formula	space group	case	theory	result	measured
ThCr2Si2-type SmIr2Si2	-	-	PBEsol	unit cell dimension a 4.061 angstrom; unit cell dimension c 10.09 angstrom; crystallographic density Dx 11.80 g cm⁻³; avg. NN distance rNN 2.541 angstrom	a = 4.067, c = 10.018 Å (low-temperature phase, ThCr2Si2 type, 300 K, powder XRD)
RuPt2Al4	R-3m	+1% uniaxial strain along [0001]	r²SCAN	unit cell dimension a 4.202 angstrom; unit cell dimension c 20.80 angstrom; crystallographic density Dx 9.382 g cm⁻³; avg. NN distance rNN 2.550 angstrom; shortest Ru–neighbor distance in the first coordination shell 2.593 angstrom; maximum first-shell Ru–neighbour separation r_max 2.982 angstrom	-